Compound	Symmetry	System	Method	Remark	Result	measured
W3MoGeSi7	Cm	-	r²SCAN+rVV10	doubtful: it includes the strain energy of another functional's geometry	formation energy per atom -0.3 eV per atom	-
GeSn3O4	P4mm	-	rVV10	-	mean atomic volume 18 Å³ per atom	-
cubic AuZn	Pm-3m	lattice fixed to that of CuZn	PBE	-	second-order elastic constant C44 136.5 GPa; Poisson's ratio (Hill) 0.413	-
WP	P63/mmc	at 2.5 GPa, started as wurtzite	PET-OMat-S (machine-learned potential)	-	mean atomic volume 18 Å³ per atom	WP (Pnma) at ambient pressure: volume = 14.39 Å³/atom (diffraction)
Co6Cu	P-3m1	-	PBEsol	-	mean atomic volume 10 Å³ per atom	-
CoCu	P-6m2	-	PET-OMat-S (machine-learned potential)	-	mean atomic volume 11 Å³ per atom	-
Na3MnO3	P21/c	-	PBE+U	-	mean atomic volume 14 Å³ per atom	-
orthorhombic Na2LiS3	Amm2	-	PBE+D3	-	calculated smallest direct gap 1.617 eV	-
orthorhombic MgZn3S4	Pmc21	-	PBEsol	-	energy relative to the ordered Pmn21 structure 0.613 meV atom⁻¹	-
cubic spinel CuRh2O4	-	-	PBEsol	-	largest local magnetic moment (spin contribution) 0.207 μB	CuRh2O4 (I41/amd): ordered moment = 0.56 μB (for Cu, reduced by quantum fluctuations, at 4 K, by neutron diffraction, on a powder)
cubic CuFeCr4S8	F-43m	-	vdW-DF-cx	not the ground state	DOS near E_F (about ±0.4 eV) 0.542 states/eV per atom; spin polarization P close to the Fermi level 7.11 %; largest local magnetic moment (spin contribution) 3.171 μB	ordered moment = 3.06 μB (powder, for Fe, neutron diffraction)
monoclinic Sn2Ge2SeSTe2	Pm	+3% (001) biaxial strain	r²SCAN+rVV10	doubtful	E_strain 9.860 meV atom⁻¹	-